First-principles data

Na2LiAs3S6 in P2/m was studied in PBE, where its formation energy equals -0.39 eV/atom. Within LDA, SiZrO4 in Cmmm is found to have a formation energy of -3.29 eV/atom. When SiZrO4 (I41/amd) is measured, the formation enthalpy is -2024 kJ/mol (298 K, NIST-JANAF thermochemical tables).